According to TM, Zn3BeN2O (space group No. 123) (remark: doubtful: the cell isn't fully relaxed) has a volume of 10.2 Å3/atom.
At the vdW-DF-cx level, Sr2SH2 (space group No. 164) shows a volume of 20.8 Å3/atom.
At the r2SCAN+D3(BJ) level, C5H5FBrN (space group No. 11) (at 6 GPa) shows a volume of 9.3 Å3/atom.
According to GGA-PBEsol, the rubidium manganese fluoride Rb2MnF5 (space group No. 123) has a volume of 18.6 Å3/atom.
According to SevenNet-0 (machine-learned potential), intermetallic HfMoFe (space group No. 74) has a volume of 16.1 Å3/atom.
According to LDA, C6H18B3Cl6N3Pb3 (space group No. 161) has a volume of 13.0 Å3/atom.
At the OFR2 level, the barium hafnium tin oxide BaHfSn2O6 (space group No. 99) shows a volume of 14.0 Å3/atom.
According to PET-OMat-S (machine-learned potential), intermetallic MgTiRh4Zn2 (space group No. 123) (P4/mmm order with 100% unlike pairs) has a volume of 14.3 Å3/atom.
According to GGA-PBEsol, intermetallic MgMnSn (space group No. 129) (spins ferromagnetic) has a volume of 18.7 Å3/atom.
According to r²SCAN, intermetallic Fe3Al5 (space group No. 123) has a volume of 12.2 Å3/atom.
At the rigid-ion Morse (force field) level, tetragonal CaTiO3 (space group I4/mcm) (-1.5% uniaxial strain along [110]) shows a volume of 11.2 Å3/atom. Experimentally, unstrained CaTiO3 (I4/mcm) has a volume of 11.76 Å³/atom (298 K, diffraction).
According to MACE-MPA-0 (machine-learned potential), rock-salt mercury(II) oxide (at 8 GPa) has a volume of 14.2 Å3/atom. Experiment gives HgO (Imm2) at ambient pressure a volume of 16.13 Å³/atom (diffraction).
At the GGA-PBEsol level, TaNb2VN4 (space group Pmm2) (at 6 GPa) shows a volume of 10.0 Å3/atom.
According to SevenNet-0+D3(BJ) (machine-learned potential), TiP2O6F2 (space group No. 147) has a volume of 13.2 Å3/atom.
At the SevenNet-l3i5+D3(BJ) (machine-learned potential) level, Mg3ZnSn2Si2O12 (space group No. 1) shows a volume of 11.3 Å3/atom.
At the r²SCAN level, H2CdF4 (space group No. 12) (at 7.5 GPa) shows a volume of 9.2 Å3/atom.